First-principles data

A nanosheet of KI (in the TlI lattice) was studied in HSEsol, where its calculated E<sub>g</sub> (direct) equals 5.109 eV. Within optB86b-vdW, AlB<sub>3</sub>N<sub>4</sub> in Imm2 (P = 3 GPa) is found to have a calculated E<sub>g</sub> (direct) of 3.009 eV. Within PBEsol, GaSc<sub>3</sub>O<sub>6</sub> in R3 is found to have a calculated E<sub>g</sub> (direct) of 4.234 eV. In the lab, Ga2O3 (α (corundum), R-3c) at ambient pressure shows a smallest direct gap of 5.3 eV. alpha-Ga<sub>2</sub>O<sub>3</sub> in R-3c (P = 2 GPa) was studied in PBE0@PBE, where its calculated E<sub>g</sub> (direct) equals 5.433 eV. Al<sub>2</sub>LuYO<sub>6</sub> in P-3m1 (biaxial ε<sub>∥</sub> = +0.8%, (0001) plane) was studied in HSE06@PBE, where its calculated E<sub>g</sub> (direct) equals 5.628 eV. Within HSE06@PBE, SbF5 in P63/mmc is found to have a calculated E<sub>g</sub> (direct) of 6.598 eV. Within HSE06@PBE, Cd3Se2Te in Cmc21 is found to have a calculated E<sub>g</sub> (direct) of 1.456 eV. zinc-blende ZrC in F-43m was studied in r2SCAN0, where its calculated E<sub>g</sub> (direct) equals 1.667 eV. As measured, NaSbS2 (alloy, Fm-3m) has a smallest direct gap of 2.0 eV (film, optical absorption). Within rev-vdW-DF2, NaSbS<sub>2</sub> in R-3m is found to have a calculated E<sub>g</sub> (direct) of 1.195 eV. Within HSE06@PBE, a two-dimensional structure of In₆TeSSe₄ (uniaxial strain ε_yy = +1.6%, y in-plane and ⊥ shortest lattice vector) is found to have a calculated E<sub>g</sub> (direct) of 2.053 eV. Experiment gives TiBaO3 (tetragonal, P4mm) a smallest direct gap of 3.05 eV (single crystal, 298 K, from k^2 extrapolation, optical absorption edge). orthorhombic perovskite TiBaO<sub>3</sub> was studied in HSE06, where its calculated E<sub>g</sub> (direct) equals 4.186 eV. Within PBEsol+D3(BJ), ordered Ge<sub>2.5</sub>Si<sub>0.5</sub>N<sub>4</sub> in Pm (+2% uniaxial strain parallel to [001]) is found to have a calculated E<sub>g</sub> (direct) of 2.054 eV. WK<sub>2</sub>O<sub>4</sub> in C2/m (P = 9 GPa) was studied in PBEsol, where its calculated E<sub>g</sub> (direct) equals 4.688 eV. Within GW (G0W0 from PBE), Ti<sub>2</sub>SiGeN<sub>4</sub>O<sub>2</sub> in P1 (biaxial ε<sub>∥</sub> = +1%, (001) plane) is found to have a calculated E<sub>g</sub> (direct) of 4.312 eV. In the lab, WMoS2Se2 (alloy, P63/mmc) shows an optical gap of 1.74 eV (nanostructure, UV-Vis absorbance). WMoS2Se2 in Pm (+2% biaxial strain in the (001) plane) was studied in PBE+D3(BJ), where its calculated E<sub>g</sub> (direct) equals 1.150 eV. ZnSnS<sub>2</sub> in P-6m2 was studied in r2SCANh, where its calculated E<sub>g</sub> (direct) equals 1.500 eV. Experiment gives MgO (Fm-3m) a band gap of 7.8 eV. MgO in P4<sub>2</sub>/mnm was studied in rSCAN, where its calculated E<sub>g</sub> (direct) equals 4.171 eV. SnZrSrBaO<sub>6</sub> in Pmmm was studied in PBEsol, where its calculated E<sub>g</sub> (direct) equals 3.638 eV. Al<sub>4</sub>GaInAs<sub>6</sub> in C222 (+2.4% (001) biaxial strain, out-of-plane dimension fixed) was studied in PBEsol, where its calculated E<sub>g</sub> (direct) equals 0.776 eV. Experiment gives HfO2 (monoclinic, P21/c) a smallest direct gap of 5.61 eV (powder, 300 K, diffuse reflectance). polar orthorhombic HfO<sub>2</sub> in Pca2<sub>1</sub> was studied in PBEsol+U, where its calculated E<sub>g</sub> (direct) equals 4.364 eV. Experimentally, unstrained Ba2YTaO6 (Fm-3m) has a band gap of 4.6 eV (powder, diffuse reflectance). Within PBE, Ba2YTaO6 in Fm-3m (-1% uniaxial strain along [110]) is found to have a calculated E<sub>g</sub> (direct) of 3.380 eV. Ge<sub>4</sub>N<sub>4</sub>OS in Cm (-3% (001) biaxial strain, out-of-plane dimension fixed) was studied in HSE06@PBE, where its calculated E<sub>g</sub> (direct) equals 4.377 eV. Within r2SCAN+rVV10, defect chalcopyrite Al<sub>2</sub>CdTe<sub>4</sub> (+3% (001) biaxial strain, out-of-plane dimension fixed) is found to have a calculated E<sub>g</sub> (direct) of 2.182 eV. In the lab, BN (hexagonal (layered), P63/mmc) shows a smallest direct gap of 6.42 eV (film, 300 K, photocurrent excitation spectroscopy). Within GW (G0W0 from LDA), wurtzite BN (biaxial ε<sub>∥</sub> = -1%, (11-20) plane) is found to have a calculated E<sub>g</sub> (direct) of 10.43 eV. Experimentally, unstrained TiSrO3 (cubic perovskite, Pm-3m) has a smallest direct gap of 3.75 eV. Within r²SCAN, cubic TiSrO<sub>3</sub> in Pm-3m (+3% (001) biaxial strain, out-of-plane dimension fixed) is found to have a calculated E<sub>g</sub> (direct) of 2.446 eV. When unstrained RhNaO2 (R-3m) is measured, the band gap is 1.8 eV (298 K, UV-vis diffuse reflectance). Within GW (G0W0 from PBEsol), O3-RhNaO<sub>2</sub> (biaxial ε<sub>∥</sub> = +1.5%, (0001) plane) is found to have a calculated E<sub>g</sub> (direct) of 2.593 eV. Within rSCAN, zinc-blende TiC in F-43m is found to have a calculated E<sub>g</sub> (direct) of 0.698 eV. Measurements on unstrained CaF2 (Fm-3m) find a smallest direct gap of 12.1 eV (far-UV reflectance). fluorite CaF<sub>2</sub> ([001]–[110] shear strain: +6.75%) was studied in GW (G0W0 from PBE), where its calculated E<sub>g</sub> (direct) equals 10.87 eV. Mo2S2SeTe in P3m1 was studied in r2SCAN+rVV10, where its calculated E<sub>g</sub> (direct) equals 1.255 eV. Within PBEsol, Ga3PAs2 in P3m1 (P3m1 order with 17% unlike pairs) is found to have a calculated E<sub>g</sub> (direct) of 0.584 eV. Within LDA, TiRuV4W2O20 in Pm (-1.2% uniaxial strain along [001]) (remark: doubtful: the gap is so narrow that the bands may be crossed or inverted) is found to have a calculated E<sub>g</sub> (direct) of 0.156 eV. Within HSE06, a nanosheet of MgSn<sub>3</sub>O<sub>4</sub> (strained -0.75% along both in-plane axes) is found to have a calculated E<sub>g</sub> (direct) of 3.525 eV.